Calculated properties

Compound & Symmetry & Theory & Remark & Calculated band-gap energy [eV] & measured \\
\hline
triclinic B12 O54 Pd1 S11 & P1 & HSE & - & 2.52 & - \\
Cs2TeSe2 & Cmc21 & DD-r2SCANH with spin-orbit coupling & - & 1.99 & - \\
BiCuW2O8 & P-1 & HSE & - & 2.55 & smallest direct gap 1.95 eV (triclinic, powder, UV-vis absorption) \\
monoclinic As1 S2 & C2/m & HSE & - & 1.65 & - \\
AlSe & R3m & HSE06+D3 & - & 1.70 & - \\
tetragonal sodium neodymium tungsten oxide (NaNdW$_{2}$O$_{8}$) & I$\bar{4}$ & HSE & 4f levels left out & 5.64 & - \\
trigonal Fe1 Ga1 O6 Te1 & P$\bar{3}$1c & HSE & - & 3.49 & - \\
tetragonal magnesium cadmium telluride (Mg$_{4}$CdTe$_{5}$) & I$\bar{4}$ & DD-RSH-CAM with spin-orbit coupling & - & 3.23 & - \\
monoclinic Ag1 Al1 S1 Se1 & Cc & r2SCANh & - & 2.77 & - \\
rhombohedral magnesium mercury telluride (MgHgTe$_{2}$) & R3m & HSE06+D3 & - & 1.15 & - \\
trigonal calcium manganese fluoride (CaMn$_{2}$F$_{6}$) & P$\bar{3}$1m & HSE & - & 4.83 & - \\
hexagonal barium thorium nitride (BaThN$_{2}$) & P6$_{3}$/mmc & DD-RSH-CAM with spin-orbit coupling & - & 1.26 & - \\
orthorhombic Al27 As17 Cu9 N1 Se18 & Pmm2 & HSEsol & - & 1.65 & - \\
double perovskite Ba$_{2}$DySbO$_{6}$ & - & DD-r2SCANH & 4f levels left out & 6.92 & band gap 4.52 eV (UV-Vis reflectance) \\
orthorhombic samarium gallium oxide (Sm$_{3}$GaO$_{6}$) & Cmc2$_{1}$ & DD-r2SCANH & 4f levels left out & 6.40 & - \\
tetragonal B8 Bi1 F32 Ga7 & I$\bar{4}$2m & HSE & - & 2.50 & - \\